Computed values

r²SCAN+rVV10 predicts that NaCaAu2Sb2 in P3m1, No. 156 has an E_form of -0.6 eV per atom.
r2SCAN predicts that BaGaSnH in P3m1, No. 156 has an E_form of -0.6 eV per atom.
r²SCAN+rVV10 gives CuGaI2Br2 in C2, No. 5 an E_form of -0.6 eV per atom.
In experiments on InS (Pnnm), the formation enthalpy is -33 kcal/mol (298 K). PBE predicts that InS in C2/m, No. 12 has an E_form of -0.5 eV per atom.
r2SCAN predicts that ZrNi2Zn in Fm-3m, No. 225 has an E_form of -0.4 eV per atom.
r²SCAN+rVV10 gives LaBi2O4Cl in P4/mmm, No. 123 (treated as non-magnetic) an E_form of -2.2 eV per atom.
r2SCAN gives Y2Rh5B2 in Pbam, No. 55 an E_form of -0.8 eV per atom.
PBE gives LuTaCS in R3m, No. 160 an E_form of -1.1 eV per atom.
r2SCAN predicts that Ta3Cr3BeP2 in P-62m, No. 189 has an E_form of -0.5 eV per atom.
r²SCAN+U predicts that ScCrV2O6 in Ibca has an E_form of -2.8 eV per atom.
r2SCAN gives PdF4 in Fdd2, No. 43 an E_form of -1.4 eV per atom.
r2SCAN gives Fe3Pd in P63/mmc an E_form of 0.1 eV per atom.
r2SCAN gives Na2Au2In in P4/mbm, No. 127 an E_form of -0.3 eV per atom.
r²SCAN+D4 gives (C3N3Cl3)(CCl4) in R3m, No. 160 an E_form of -0.1 eV per atom.
r²SCAN+rVV10 gives Bi4As2Te3 in P-3m1, No. 164 an E_form of -0.1 eV per atom.
r²SCAN+rVV10 predicts that KMnAs in P4/nmm has an E_form of -0.7 eV per atom.
r2SCAN gives Fe5Se6 in C222, No. 21 an E_form of -0.4 eV per atom.
r²SCAN+rVV10 predicts that KCo2Te2 in Cmmm, No. 65 has an E_form of -0.4 eV per atom.
r2SCAN predicts that NaLaCo2O6 in I222 has an E_form of -1.8 eV per atom.
r2SCAN gives BaCuFeSe3 in C2221, No. 20 an E_form of -1.1 eV per atom.
r2SCAN predicts that NiPtTe in Pnma, No. 62 has an E_form of -0.1 eV per atom.
r2SCAN gives Ti4NH3 in R-3m, No. 166 an E_form of -0.8 eV per atom.
r2SCAN gives BaSrFe2O6 in P4/mmm an E_form of -2.2 eV per atom.
Experiment gives KNbO3 (Amm2) a formation enthalpy of -1336 kJ/mol (orthorhombic perovskite, powder, 298 K, oxide melt solution calorimetry with thermochemical cycle). r2SCAN predicts that KNbO3 in Amm2, No. 38 has an E_form of -2.8 eV per atom.
Experiment gives Na2Te (Fm-3m) a formation enthalpy of -334.7 kJ/mol (cubic, 298 K). r2SCAN gives antifluorite Na2Te an E_form of -1.1 eV per atom.
r2SCAN gives EuZn5 in P6/mmm an E_form of -0.3 eV per atom.
r²SCAN+U gives ZnCo(SeO3)2 in C2 an E_form of -1.1 eV per atom.
r2SCAN gives wurtz-kesterite Cu2ZnSiS4 an E_form of -0.7 eV per atom.
Measurements on BaTiO3 (P4mm) find a formation enthalpy of -1653 kJ/mol (298 K). PBE gives cubic BaTiO3 in Pm-3m, No. 221 an E_form of -3.1 eV per atom.
r²SCAN+rVV10 gives Tl2BaSnS4 in P21212, No. 18 an E_form of -1.0 eV per atom.
PBE gives Mn3Sb2Te2 in C2/m, No. 12 an E_form of -0.1 eV per atom.
r2SCAN gives Li3Mn2Fe3O8 in P1 an E_form of -1.9 eV per atom.